Simulation summary

Föppl-structure dilithium peroxide (+0.5% [112̄0] uniaxial strain) was studied in PET-MAD-S 1.6 (machine-learned potential), where its E_strained − E_unstrained equals 0.107 meV/atom and its uniaxial stress (tension positive) equals 0.868 GPa.

Within LDA, a two-dimensional structure of ZrSSe (constrained to the SnSSe lattice) is found to have a calculated band gap of 0.7 eV.

B1 zinc monoselenide was studied in SCAN, where its calculated band gap equals 0.0 eV. Experiment gives ZnSe (cubic, F-43m) a band gap of 2.67 eV (300 K).

Within r²SCAN0, Mg₂SnSiO₆ in R3 is found to have a calculated min. direct gap of 6.642 eV.

Within HSEsol, Ga₂AlP₂Sb in Imm2 is found to have a calculated band gap of 1.4 eV.

TiSiC₂ in P3m1 was studied in r2SCAN, where its atomic volume equals 12 Å³/atom.

titanium monoaluminide (TiAl) in P6̄m2 (biaxial ε_∥ = -1%, (0001) plane) was studied in PBE, where its DOS within ~0.2 eV of E_F equals 1.197 states/eV per atom, its mean Fermi speed equals 3.006 10⁵ m/s, its E_strained − E_unstrained equals 1.818 meV/atom and its mean in-plane stress (negative in compression) equals -2.019 GPa.

Within PBE, InAl in R3̄m (at p = 2 GPa) is found to have a calculated band gap of 0.0 eV.

Within HSE06, InScAl2O6 in Imm2 is found to have a calculated min. direct gap of 4.124 eV.

Within LDA, InGa₂P₃ in P3m1 (constrained to the InGa₂As₃ lattice) is found to have a shear modulus (VRH average) of 40.70 GPa, a Young's modulus E in the Hill approximation of 94.24 GPa, a c11 of 102.8 GPa, a c12 of 18.80 GPa and a c13 of 13.37 GPa.

Within LDA, Mo₄IrPt₂Ag in Pmm2 (biaxial ε_∥ = +1.5%, (001) plane) is found to have an atomic volume of 15 Å³/atom.

elemental tin (Sn) in Ia3̄ was studied in PET-MAD-S 1.6 (machine-learned potential), where its atomic volume equals 32 Å³/atom. In the lab, Sn (I41/amd) shows a volume of 27.05 Å³/atom (diffraction).

Within PW91, wurtzite indium monophosphide is found to have an atomic volume of 26 Å³/atom. In experiments on InP (F-43m), the volume is 25.03 Å³/atom (diffraction).

RuCo₃Si₄ in R3 (biaxial ε_∥ = +3%, (0001) plane) was studied in MACE-MPA-0 (machine-learned potential), where its atomic volume equals 12 Å³/atom.

Within PBE, CdMnS₂ in Cm is found to have a maximum local spin moment of 4.218 μ_B.

A sheet of GeBi2Te4 (+1.5% biaxial strain in its plane) was studied in revPBE (remark: doubtful), where its EA equals 4.5 eV.